tetragonal Ti4CuZn (P4/mmm) by r2SCAN meta-GGA -> density of states within about 0.2 eV of the Fermi level 0.744 states/eV per atom
monoclinic monocalcium aluminate (P21/m) by vdW-DF -> energy of formation -3.34 eV/atom; vs lab value: CaAl2O4 (P21/c): formation enthalpy = -3.44 eV/atom (298 K, thermochemical tables)
monoclinic La2Ti2GeO9 (C2/m) by DFT (PBEsol) -> highest zone-centre vibration of the computed cell 868.3 cm⁻¹
trigonal Sn2S2SeTe (P3m1), under uniaxial strain of -1% in the [1-100] direction by MS0 -> density of states within about 0.2 eV of the Fermi level 0.193 states/eV per atom
orthorhombic MgCd4SeTe4 (Imm2) by LAK -> theoretical smallest direct gap 1.501 eV
trigonal GaAl3As2Sb2 (P3m1) by PET-OMat-S (machine-learned potential) -> shear modulus (Hill average) 31.04 GPa, Young's modulus (Hill average) 77.98 GPa, elastic constant C11 97.25 GPa, elastic constant C12 35.58 GPa, elastic constant C13 24.52 GPa, elastic constant C33 115.8 GPa
Ba2Se3S (P1) by mBEEF (remark: doubtful) -> mean electron mass 0.24 m_e
Rb2TiBr6 (I4/m), on the lattice of Rb2ZrBr6 by r2SCAN meta-GGA -> theoretical band gap 1.75 eV